First-principles data

Crystal & Symmetry & Case & expt. & Method & Remark & Result \\
\hline
hexagonal CGaRe$_{2}$ & #194 & - & - & PBEsol & - & volume 12.3 Å³ per atom \\
cubic Al$_{12}$NbTa$_{3}$ & #229 & - & - & r2SCAN & - & ΔE$_{f}$ -0.23 eV per atom \\
Tl2NiCl5 & I4mm & - & - & HISS & - & volume 28.9 Å³ per atom \\
trigonal Cl$_{6}$Cr & #162 & on the lattice of MoCl6 & - & r2SCAN+D3(BJ) & - & calculated bandgap 0.00 eV \\
1T-niobium(IV) sulfide & - & - & NbS2 (3-layer polytype, R3m): bulk modulus 57 GPa (powder X-ray diffraction in a diamond anvil cell to 14 GPa) & GFN1-xTB (tight binding) & - & bulk elastic modulus 80 GPa \\
Cu2CdGeS3Se & Cm & - & - & r2SCAN & - & Debye temperature Θ$_{D}$ from the average sound velocity 292.8 K \\
orthorhombic HfMo$_{2}$Si$_{4}$Zr$_{3}$ & #38 & - & - & optPBE-vdW & - & density of states within about 0.4 eV of the Fermi energy 0.405 states/eV per atom \\
tetragonal GeO$_{6}$Sn$_{2}$Zn$_{3}$ & #99 & at 3 GPa & - & rev-vdW-DF2 & - & calculated lowest direct bandgap 1.876 eV \\
orthorhombic In$_{2}$SeTe & #69 & -1.5% biaxial strain in the (010) plane & - & r2SCAN & - & length of lattice vector a 6.943 Å; b lattice parameter 11.70 Å; lattice parameter c 12.03 Å; ρ 5.931 g cm⁻³; average nearest-neighbor distance ⟨d$_{NN}$⟩ 2.883 Å; minimum first-shell distance around Se 2.622 Å \\
cubic elemental tantalum & #223 & - & Ta (P-421m): volume 18.44 Å³/atom (295 K, diffraction) & HSE06 & - & volume 18.5 Å³ per atom \\
hexagonal AgGaTi & #194 & - & - & r2SCAN & - & ρ 7.649 g cm⁻³; average nearest-neighbor distance ⟨d$_{NN}$⟩ 2.665 Å; length of lattice vector a 4.424 Å; lattice parameter c 5.774 Å; ⟨d$_{NN}$⟩ (Ag site, 11-fold coordination) 2.822 Å \\
AlMo & I41/amd & - & - & r2SCAN+SOC & - & calculated bandgap 0.00 eV \\
rhombohedral KNbO3 & R3m & - & - & r2SCAN & doubtful & hole effective mass m$_{h}$* harmonically averaged over directions 1.688 m_e \\
tetragonal Mo$_{5}$Si$_{2}$V & #115 & - & - & RPA@r2SCAN & - & ΔE$_{f}$ -0.35 eV per atom \\
monoclinic Ag$_{4}$Co$_{3}$Cu & #10 & +1.5% biaxial strain in the (001) plane & - & r2SCAN & - & density of states within about 0.2 eV of the Fermi energy 0.519 states/eV per atom; degree of spin polarisation around E$_{F}$ -50.18 %; max. atomic spin moment m$_{s}$ 2.048 Bohr magnetons \\
BaMg6Ag4 & P-6m2 & - & - & HSE06 & doubtful: it includes the strain energy of another functional's geometry & ΔE$_{f}$ -0.18 eV per atom \\
Co2PtPd & P4/mmm & +1% uniaxial strain along [001] & - & SevenNet-l3i5 (machine-learned potential) & - & uniaxial stress (+ tensile, − compressive) 1.813 GPa \\
tetragonal CuGaNi$_{2}$ & #123 & - & - & PBEsol & - & bulk elastic modulus 190 GPa \\
tetragonal Al$_{4}$As$_{4}$InSb & #119 & +0.8% biaxial strain in the (001) plane & - & LAK & - & m$_{e}$* 0.18 m_e \\
monoclinic N$_{2}$Se$_{2}$Sr$_{5}$ & #12 & - & - & HSE06 & - & m$_{e}$* 0.27 m_e \\
tetragonal CrN$_{4}$Ta$_{4}$W$_{3}$ & #107 & -1.5% biaxial strain in the (001) plane & - & PBEsol & - & density of states within about 0.4 eV of the Fermi energy 0.283 states/eV per atom; average of the two in-plane principal stresses (tension taken as positive) -11.06 GPa \\
monoclinic CdO$_{4}$Zn$_{3}$ & #8 & - & CdO4Zn3 (alloy, P63mc): band gap 2.46 eV (film, near-band-edge luminescence) & GW (G₀W₀@PBE) & - & calculated lowest direct bandgap 1.131 eV \\
triclinic As$_{2}$CuO$_{6}$ & #2 & -1.6% uniaxial strain along [010] & - & HSE06+D3 & - & length of lattice vector a 4.699 Å; b lattice parameter 5.023 Å; lattice parameter c 5.457 Å; ρ 4.069 g cm⁻³; average nearest-neighbor distance ⟨d$_{NN}$⟩ 1.731 Å; minimum first-shell distance around Cu 1.890 Å \\
monoclinic Au$_{2}$Bi$_{2}$SbSn & #8 & - & - & rev-vdW-DF2 & - & calculated bandgap 0.00 eV \\